First-principles data

With hybrid DFT (HSE06), we obtain for TiO2 [#180] a calculated widest gap near the Fermi level of 4.990 eV and a calculated gap between filled and empty levels of 4.990 eV. Experimentally, TiO2 (phase not stated) has a band gap of 3.2 eV (pure).

With hybrid DFT (HSE06), we obtain for ZnAl2O4 [#141] a calculated widest gap near the Fermi level of 5.679 eV and a calculated gap between filled and empty levels of 5.679 eV.

With PW91, we obtain for substitutional Ga on the Ge site (GaGe) (site 2 of 3) in SnGe3Si2N8 [#6] (1 in every 6 substituted) (remark: doubtful: the moment doesn't fit the electron count, so bands are partly filled on this k-mesh) a calculated widest gap near the Fermi level of 2.069 eV and a calculated gap between filled and empty levels of 0.000 eV.

Calculations on substitutional N on the O site (NO) in rutile GeO2 [#136] (1 in every 16 substituted) with DFT (LDA) yield a calculated widest gap near the Fermi level of 0.934 eV and a calculated gap between filled and empty levels of 0.330 eV. Experimentally, undoped GeO2 (rutile, P42/mnm) has a band gap of 4.68 eV.

With HSEsol, we obtain for substitutional Pt on the Ni site (PtNi) in TiNiSi [#216] (1 in every 8 substituted) a calculated widest gap near the Fermi level of 0.845 eV and a calculated gap between filled and empty levels of 0.845 eV.

Calculations on a neutral Zn vacancy (VZn) in Li4Zn4As3P [#215] (24 atoms/cell) with DFT-PBEsol yield a calculated widest gap near the Fermi level of 0.899 eV and a calculated gap between filled and empty levels of 0.000 eV.

Calculations on a neutral O vacancy (VO) (site 5 of 5) in ordered Mg0.375Zn0.625O [#38] (32 atoms/cell) with PBE+rVV10L yield a calculated widest gap near the Fermi level of 1.956 eV and a calculated gap between filled and empty levels of 1.956 eV.

With PW91, we obtain for a neutral O interstitial (O_i) in ordered KI0.25Cl0.75 [#221] (32 atoms/cell) a calculated widest gap near the Fermi level of 2.631 eV and a calculated gap between filled and empty levels of 2.631 eV.

With DFT (r2SCAN), we obtain for a neutral Ga vacancy (VGa) in ordered Sc0.5Ga0.5N [#166] (28 atoms/cell) (remark: doubtful: the moment doesn't fit the electron count, so bands are partly filled on this k-mesh) a calculated widest gap near the Fermi level of 1.931 eV and a calculated gap between filled and empty levels of 0.000 eV.

Calculations on Pb substituting for K in KTaO3 [Pm-3m] (25% Pb) with DFT-PBE yield a calculated widest gap near the Fermi level of 2.413 eV and a calculated gap between filled and empty levels of 0.000 eV. As measured, undoped KTaO3 (perovskite, Pm-3m) has a band gap of 3.5 eV.

With DFT (r2SCAN), we obtain for Al2CS [#160] a calculated widest gap near the Fermi level of 1.202 eV and a calculated gap between filled and empty levels of 1.202 eV.

With DFT-PBE, we obtain for substitutional W on the Ta site (WTa) in ilmenite-type LiTaO3 (12.5% W doping) a calculated widest gap near the Fermi level of 3.525 eV and a calculated gap between filled and empty levels of 0.239 eV. Experimentally, undoped LiTaO3 (R3c) has a band gap of 4.8 eV.

With DFT-PBE, we obtain for In2AlP2As [#156] a calculated widest gap near the Fermi level of 0.471 eV and a calculated gap between filled and empty levels of 0.471 eV.

Calculations on substitutional Ge on the In site (GeIn) (site 1 of 3) in In3Ga2AlN6 [#8] (1 in every 9 substituted) with DFT-PBEsol yield a calculated widest gap near the Fermi level of 0.805 eV and a calculated gap between filled and empty levels of 0.000 eV.

Calculations on ordered Ge0.625Si0.375 [#156] with revPBE yield a calculated widest gap near the Fermi level of 0.381 eV and a calculated gap between filled and empty levels of 0.381 eV.

Calculations on neutral interstitial Ca (Ca_i) in SrCaSi [#62] (24 atoms/cell) with DFT-PBEsol yield a calculated widest gap near the Fermi level of 0.394 eV and a calculated gap between filled and empty levels of 0.000 eV.

Calculations on PbSi2C3 [#186] with DFT-PBEsol yield a calculated widest gap near the Fermi level of 0.415 eV and a calculated gap between filled and empty levels of 0.415 eV.

With DFT (r2SCAN), we obtain for substitutional As on the Se site (AsSe) in MoSeTe [#187] (doped with 12.5% arsenic and biaxially strained by -0.75% in the (0001) plane) a calculated widest gap near the Fermi level of 0.519 eV and a calculated gap between filled and empty levels of 0.000 eV.

With PBE0, we obtain for scheelite-type BiAsO4 a calculated widest gap near the Fermi level of 4.923 eV and a calculated gap between filled and empty levels of 4.923 eV.

Calculations on Cd substituting for Ga (site 3 of 4) in Ga4Te3Se [P3m1] (6.25% Cd) with r2SCAN+D3(BJ) (remark: doubtful: the moment doesn't fit the electron count, so bands are partly filled on this k-mesh) yield a calculated widest gap near the Fermi level of 0.275 eV and a calculated gap between filled and empty levels of 0.000 eV.

With PBE+D3(BJ), we obtain for substitutional Sn on the Cd site (SnCd) (site 2 of 2) in MgCd2Zn3O6 [#8] (1 in every 6 substituted) a calculated widest gap near the Fermi level of 0.471 eV and a calculated gap between filled and empty levels of 0.471 eV.

With PBE0, we obtain for substitutional Ni on the Ti site (NiTi) in SrPbHfTiO6 [#82] (1 in every 4 substituted) (remark: doubtful) a calculated widest gap near the Fermi level of 2.402 eV.

Calculations on substitutional Sb on the Se site (SbSe) in ordered MoS1.5Se0.5 [#156] (1 in every 4 substituted) with hybrid DFT (HSE06) yield a calculated widest gap near the Fermi level of 0.752 eV and a calculated gap between filled and empty levels of 0.000 eV. Experimentally, MoS1.5Se0.5 (alloy, P63/mmc) has an optical gap of 1.79 eV (1 layer, photoluminescence).

Calculations on a neutral O vacancy (VO) (site 2 of 3) in o-P2O5 (42 atoms/cell) with HSE06@PBE yield a calculated widest gap near the Fermi level of 5.631 eV and a calculated gap between filled and empty levels of 5.631 eV. Experiment gives undoped P2O5 (amorphous) an optical gap of 8.6 eV (UV absorption edge).